A sheet of ordered InTe0.5Se0.5 was studied in LAK (remark: doubtful), where its ionization potential (IP) equals 5.8 eV.
The (11-20) surface plane of ordered Mg0.5Zn0.5O (P3m1, no. 156) (6.6 Å thick) was studied in DFT-LDA, where its ionization potential (IP) equals 6.0 eV.
Within GGA-PBE, the (0001) surface plane of A-type Sc2O3 (16.6 Å thick) is found to have an ionization potential (IP) of 7.0 eV.
Within rev-vdW-DF2, a sheet of SnTe (R-3m, no. 166) (N = 2 layers) is found to have an ionization potential (IP) of 4.5 eV.
The (11-20) surface plane of PdRb2C2 (P-3m1, no. 164) (8.2 Å thick) was studied in GGA-PBE, where its ionization potential (IP) equals 2.7 eV.
A sheet of As2SSe2 (Cm, no. 8) (N = 2 layers) was studied in DFT-LDA (remark: doubtful), where its ionization potential (IP) equals 5.1 eV.
A sheet of beta-MgCl2 (P-3m1) (1 layer) was studied in PBE+D3(BJ), where its ionization potential (IP) equals 8.2 eV.
The (11-20) surface of InGaAsBi (R3m) (8.8 Å film) was studied in r²SCAN+D4, where its ionization potential (IP) equals 4.6 eV.
Within GGA-PBEsol, the (11-20) surface plane of ordered Mg0.5Zn0.5Se (P3m1, no. 156) (4.1 Å thick) is found to have an ionization potential (IP) of 6.2 eV.
Within rVV10, a (10-10) film of InSb (around 12 angstroms thick, outermost antimony swapped out for arsenic) is found to have an ionization potential (IP) of 4.9 eV.
The (010) surface plane of Ge2BiSbTe5 (Cm, no. 8) (12.3 Å thick) was studied in GGA-PBE, where its ionization potential (IP) equals 4.7 eV.
The (110) surface plane of ordered PbS0.4Se0.6 (C2/m, no. 12) (12.3 Å thick) was studied in DFT-LDA, where its ionization potential (IP) equals 4.8 eV.
Within PBE+D3(BJ), a sheet of InSb3Te6 (Cm, no. 8) (N = 2 layers) (remark: doubtful) is found to have an ionization potential (IP) of 4.7 eV.
A sheet of CuTe2Cl (P21/c, no. 14) (number of layers: 1) was studied in PBE+D3, where its ionization potential (IP) equals 4.7 eV.
The (010) surface plane of ordered MgSe0.75Te0.25 (Cm, no. 8) (8.6 Å thick) was studied in DFT-LDA, where its ionization potential (IP) equals 6.3 eV.
The (11-20) surface plane of greenockite (CdS) (10.5 Å thick) was studied in PBE0@PBE, where its ionization potential (IP) equals 7.1 eV. Measurements on CdS (P63mc) find an ionisation energy of 7.26 eV (photoemission).